TlInS2-III (P63/mmc): calculated and measured properties

Volume: calculated: DFT (PBEsol) 23.32 Å³/atom; SevenNet-0 (machine-learned potential) 24.79 Å³/atom; PET-OMAD-S (machine-learned potential) 23.32 Å³/atom; DFT (PBE) 24.82 Å³/atom; MACE-MPA-0 (machine-learned potential) 24.73 Å³/atom; WC 23.66 Å³/atom; r²SCANh 24.05 Å³/atom; HSEsol 23.23 Å³/atom; r2SCAN meta-GGA 24.16 Å³/atom; r²SCAN+rVV10 23.7 Å³/atom; PET-OMat-S (machine-learned potential) 24.79 Å³/atom; DFT-LDA 22.77 Å³/atom; HSE06+D3 22.95 Å³/atom | experiment: 23.63 Å³/atom (diffraction)
Lattice constant a: calculated: DFT (PBEsol) 3.826 Å; r2SCAN meta-GGA 3.863 Å | experiment: 3.81 Å (diffraction); 3.83 Å (X-ray diffraction)
Lattice constant c: calculated: DFT (PBEsol) 14.64 Å; r2SCAN meta-GGA 14.96 Å | experiment: 14.88 Å (diffraction); 14.91 Å (diffraction)